MACE-MPA-0 (machine-learned potential) gives Sc3Sb2S in P-3m1 a formation energy of -1.20 eV/atom.
DFT (LDA) gives Si2Ge3C in Imm2 (at 5 GPa) a density of states within about 0.2 eV of the Fermi level of 0.045 states/eV per atom.
hybrid DFT (HSE06) predicts that Ca2LaGaN in P4/mmm has a bulk modulus of 56 GPa.
hybrid DFT (HSE06) predicts that La2PtCu in Amm2 (biaxial ε∥ = -2.4%, (100) plane) (remark: without LO-TO splitting) has a highest zone-center phonon of 145 cm-1.
DFT (LDA) predicts that CoCuCrS4 in P222 has a density of states within about 0.4 eV of the Fermi level of 0.694 states/eV per atom, a spin polarisation near the Fermi level of -14.62 % and a largest spin moment on one atom of 0.780 μB.
BEEF-vdW gives Sr2CdSn3 in Cm a volume of 31.8 Å³/atom.
DFT (PBEsol) predicts that Mg2CdZn3O6 in P3m1 has a static dielectric constant of 19.7.
DFT (r2SCAN) predicts that Sc4AlGa3 in Cm (at p = 20 GPa) has a density of states within about 0.2 eV of the Fermi level of 0.925 states/eV per atom.
hybrid DFT (HSE06) predicts that ScSbV2O8 in P2 has a lowest optical phonon at the zone centre (negative if imaginary) of 24.06 cm⁻¹.
DFT (PBEsol) predicts that TaNi6Ga in P4/mmm has a lowest optical phonon at the zone centre (negative if imaginary) of 134.1 cm⁻¹.
vdW-DF2 predicts that ZrSiC2 in P63mc (-2.25% equibiaxial strain in (0001), other strain components zero) has a calculated band gap of 0.90 eV.
hybrid DFT (HSE06) gives moganite (silica) (+1.5% equibiaxial strain in (010), other strain components zero) a calculated smallest direct gap of 7.851 eV. Experimentally, unstrained SiO2 (P42/mnm) has an optical gap of 8.75 eV (single crystal, 290 K, optical absorption threshold).
hybrid DFT (HSE06) predicts that Ga4AlAs3Sb2 in R3m (biaxial ε∥ = +1.2%, (10-10) plane) has a calculated band gap of 0.22 eV.
HSEsol predicts that Y2Ru2GeSi in P4mm (at p = 4 GPa) has a calculated band gap of 0.00 eV.
rSCAN predicts that SrNbO3 in R-3c has a calculated band gap of 0.00 eV.
DFT (PBEsol) gives tetragonal zircon BiVO4 in I41/amd (+1.6% biaxial strain in the (001) plane, other dimensions held) a static dielectric constant of 74.0. Experiment gives unstrained BiVO4 (monoclinic scheelite) a static permittivity of 68 (ceramic, at microwave frequency).
PBEsol+D3 gives CuAlTe2 in I-42d (-2.4% biaxial strain in the (001) plane) (remark: without LO-TO splitting) a highest zone-center phonon of 349 cm-1.
PET-OMAD-S (machine-learned potential) predicts that Hf2TiN2 in R-3m has an elastic constant C44 of 117.9 GPa, a Poisson's ratio (Hill average) of 0.248, a longitudinal speed of sound in a polycrystal of 5.607 km/s, a transverse speed of sound in a polycrystal of 3.248 km/s and an elastic Debye temperature of 459.9 K.
hybrid DFT (HSE06) predicts that V2SbS in R3m has a formation energy of -0.29 eV/atom.
PET-OMat-S (machine-learned potential) predicts that GaAl3PAs3 in Amm2 (biaxial ε∥ = -3%, (001) plane) has a mean lattice thermal conductivity at 300 K of 38.57 W/(m K) and a mean lattice thermal conductivity at 300 K with a single isotope of each element of 39.12 W/(m K).
hybrid DFT (HSE06) predicts that Hf2FeCu in Fm-3m has a lowest optical phonon at the zone centre (negative if imaginary) of 137.0 cm⁻¹.
DFT (r2SCAN) gives Cd2HgZn2S5 in R3m a formation energy of -0.74 eV/atom.
BLYP gives La2ZnCd in Pmm2 a density of states within about 0.2 eV of the Fermi level of 1.090 states/eV per atom and a mean Fermi velocity of 2.742 10⁵ m/s.
OFR2 gives Hg2MgSeTe2 in Imm2 (at p = 3 GPa) a volume of 29.9 Å³/atom.